First-principles data

crystal & symmetry & system & method & remark & result & experiment \\
\hline
MgSn₂O₃ & Cmme, no. 67 & isolated sheet, 1-layer slab & PBE+D3(BJ) & - & formation energy -1.5 eV atom⁻¹ & - \\
Ba₂CaF₆ & P3̄m1, no. 164 & - & GGA-PBEsol & - & volume 17 Å3/atom & - \\
Mg₂Si(111) & Fm3̄m, no. 225 & 14.6 Å thick film & GGA-PBEsol & - & mean nearest-neighbor separation 2.710 Å; film thickness measured between the outermost atomic centers 12.41 Å; separation of the closest pair of atoms 2.668 Å & - \\
CdZnO₂(112̄0) & P3m1, no. 156 & 5.1 Å thick film & HSE03 & - & theoretical direct band gap 2.286 eV & - \\
SiGe₅N₈ & I4̄, no. 82 & - & GGA-PBEsol & - & volume 11 Å3/atom & - \\
Be3Mn & Pm-3m & (111) surface, 9.3 Å film & LDA & - & theoretical E_gap 0.0 eV & - \\
Sn₃C₂Ge & P3m1, no. 156 & N-for-C substitution (site 2 of 2), x_N = 25% & PBE+D3(BJ) & - & average DOS within approximately ±0.4 eV of the Fermi level 0.253 states/eV per atom & - \\
TiTaTe₄ & P3̄m1, no. 164 & neutral Te vacancy (next to 3 Ti), 24-atom supercell & PBE+D3(BJ) & - & average outward displacement of the defect's nearest neighbors 0.080 Å; maximum host-atom displacement 0.081 Å & - \\
NaScO₂ & I4₁/amd, no. 141 & Zr-for-Sc substitution, substitution level 1/8 & r²SCAN & doubtful: the moment doesn't fit the electron count, so bands are partly filled on this k-mesh & total magnetic moment per cell 0.515 μ_B; maximum local spin moment 0.151 μ_B & - \\
Ba₂TiPbO₆ & Fm3̄m, no. 225 & - & RPBE & - & theoretical maximum gap around the Fermi energy 1.582 eV; theoretical E_LUMO − E_HOMO 1.582 eV & - \\
WMo₂ & P3̄m1, no. 164 & - & r²SCAN & - & average DOS within approximately ±0.4 eV of the Fermi level 0.564 states/eV per atom & - \\
ScSbSe₂Te & R3m, no. 160 & isolated sheet, 1-layer slab & PBE+D3(BJ) & doubtful & conduction band minimum below the vacuum level 4.8 eV & - \\
TiRuNiAl(110) & P4mm, no. 99 & 8.6 Å thick film & r²SCAN & - & average DOS within approximately ±0.2 eV of the Fermi level 0.448 states/eV per atom & - \\
Ag₂IBr & P4/mmm, no. 123 & - & GFN1-xTB (tight binding) & - & volume 27 Å3/atom & - \\
WMo₂Re₂S₁₀ & Cm, no. 8 & isolated sheet, 1-layer slab & PBE+D3(BJ) & - & formation energy -0.7 eV atom⁻¹ & - \\
RuFe₂Ni & P4/mmm, no. 123 & - & GGA-PBEsol & - & formation energy 0.2 eV atom⁻¹ & - \\
SrCaF₄(112̄0) & R3̄m, no. 166 & 7.9 Å thick film & GGA-PBEsol & - & surface energy σ 0.6 J m⁻² & - \\
L10 NiPt & P4/mmm & neutral Ni vacancy, 32-atom cell & GGA-PBEsol & - & average outward displacement of the defect's nearest neighbors -0.023 Å; maximum host-atom displacement 0.037 Å & - \\
rock-salt AgCl & Fm-3m & - & r²SCAN & - & theoretical E_gap 1.4 eV & band gap = 3.2 eV (indirect) \\
LaRu₂Si₂ & I4/mmm, no. 139 & Ge-for-Si substitution, substitution level 1/10 & GGA-PBEsol & - & average DOS within approximately ±0.4 eV of the Fermi level 0.485 states/eV per atom & - \\
fcc Cs(110) & - & 16.1 Å thick film & r²SCAN & doubtful: it includes the strain energy of another functional's geometry & surface energy σ 0.1 J m⁻² & - \\
Hg₂SSe(101̄0) & P6₃mc, no. 186 & 7.5 Å thick film & HSE & - & E_vac − E_VBM 6.0 eV & - \\
Ga2NP & P3m1 & (11-20) surface, 7.1 Å film & GGA-PBE & - & surface energy σ 0.3 J m⁻² & - \\
NbNiAl2 & I-4m2 & (100) surface, 7.5 Å film & GGA-PBEsol & - & mean nearest-neighbor separation 2.509 Å; film thickness measured between the outermost atomic centers 6.085 Å; separation of the closest pair of atoms 2.415 Å & - \\
PbSnSSe(112̄0) & R3m, no. 160 & 6.3 Å thick film & vdW-DF-cx & doubtful: it includes the strain energy of another functional's geometry & surface energy σ 0.7 J m⁻² & - \\
Ge₃Si₃N₈ & P6̄, no. 174 & Sb-for-Si substitution, substitution level 1/6 & PBE+D3(BJ) & - & theoretical maximum gap around the Fermi energy 1.602 eV; theoretical E_LUMO − E_HOMO 0.000 eV & - \\
PtGe₂ & Pnnm, no. 58 & - & GGA-PBEsol & - & cell length a 5.780 Å; cell length b 6.205 Å; lattice constant c 2.920 Å; mass per unit volume 10.80 g/cm^3; mean nearest-neighbor separation 2.500 Å; separation of the closest pair of atoms 2.500 Å & a = 5.779, b = 6.197, c = 2.914 Å (diffraction, on the paper's own axes) \\
epsilon-Ag₃Sn & Pmmn, no. 59 & - & r²SCAN & - & average DOS within approximately ±0.2 eV of the Fermi level 0.245 states/eV per atom & - \\
MnFe₂Co & P3m1, no. 156 & - & MEAM (force field) & - & volume 12 Å3/atom & - \\
VGaSb(0001) & P3₁12, no. 151 & 4.6 Å thick film & PET-OMat-S (machine-learned potential) & - & surface energy σ 0.6 J m⁻² & - \\
WMoSSe3 & P3m1 & neutral W vacancy, 24-atom cell, from the pure elements & PBE+D3(BJ) & - & ΔEf 5.3 eV & - \\
HfZrCN & R3m, no. 160 & neutral N-on-C antisite, 28-atom supercell & GGA-PBEsol & - & average outward displacement of the defect's nearest neighbors 0.010 Å; maximum host-atom displacement 0.012 Å & - \\